Simulation summary

Calculations on the hafnium telluride Hf$_{3}$Te$_{2}$ [No. 139] with DFT (LDA) yield an average DOS within approximately ±0.2 eV of the Fermi level of 0.483 states/eV per atom.
Calculations on ZrNiCuIn intermetallic [No. 216] with TPSS yield an average DOS within approximately ±0.2 eV of the Fermi level of 0.429 states/eV per atom and a ⟨v$_{F}$⟩ of 3.937 10⁵ m/s.
Calculations on Ge3 O1 Ti4 [No. 65] with DFT-PBEsol yield an average DOS within approximately ±0.2 eV of the Fermi level of 0.638 states/eV per atom.
With SevenNet-l3i5 (machine-learned potential), we obtain for La1 Nb1 O6 Si1 [No. 163] a bulk elastic modulus of 152 GPa.
Calculations on PtAg4In [P-6m2] with DFT (r2SCAN) yield an average DOS within approximately ±0.2 eV of the Fermi level of 0.320 states/eV per atom.
In experiments on Pr2O3 (P321), the volume is 15.40 Å³/atom (diffraction). Calculations on dipraseodymium trioxide (Pr$_{2}$O$_{3}$) [No. 164] with MACE-MPA-0 (machine-learned potential) yield an average volume per atom of 16.1 Å^3/atom.
With r²SCAN+rVV10, we obtain for the hafnium tantalum silicide HfTaSi [No. 189] (in the unit cell of HfMoSi) a calculated VBM–CBM gap of 0.00 eV.
Calculations on the strontium calcium bismuth selenide Sr$_{2}$Ca$_{2}$Bi$_{2}$Se [No. 139] (at a pressure of 2 GPa) with DFT (r2SCAN) yield a volumetric strain of -4.968 %.
Calculations on Cs4RbAgO2Se [P4/mmm] with hybrid DFT (HSE06) yield an E$_{f}$ of -0.98 eV per atom.
With MEAM (force field), we obtain for Ni$_{7}$Cu$_{2}$ intermetallic [No. 162] (at a pressure of 8 GPa) an average volume per atom of 10.7 Å^3/atom.
With DFT-PBEsol, we obtain for H1 K1 P1 [No. 1] (+3% strain applied along the [100] axis) a m$_{e}$* of 0.50 mₑ.
Calculations on Br1 Pd1 S1 [No. 12] (biaxially strained by +3% in the (001) plane) with LAK yield a calculated min. direct gap of 1.161 eV.